Benchmark for CaAuIn2 (Cmcm)

Volume. Calculations give 23.64 Å³/atom with DFT (r2SCAN), 23.83 Å³/atom with hybrid DFT (HSE06), 23.24 Å³/atom with r²SCAN+rVV10, 24.41 Å³/atom with DFT (PBE), 23.08 Å³/atom with DFT (PBEsol), 23.56 Å³/atom with optB86b-vdW and 24.5 Å³/atom with MACE-MPA-0 (machine-learned potential). Measurements give 23.29 Å³/atom (diffraction).

Resistivity at 300 K. Calculations give 15 μΩ cm with DFT (r2SCAN) and 17 μΩ cm with PBEsol+SOC. Measurements give 25 μΩ cm (295 K).

Band gap. Calculations give 0.00 eV with hybrid DFT (HSE06), 0.00 eV with r²SCAN+rVV10, 0.00 eV with DFT (PBE), 0.00 eV with optB88-vdW, 0.00 eV with vdW-DF-cx, 0.00 eV with HISS+SOC, 0.00 eV with DFT (PBEsol), 0.00 eV with DFT (r2SCAN), 0.00 eV with optB86b-vdW and 0.00 eV with v2-sregTM. Experiment gives 0 eV (metallic, no gap).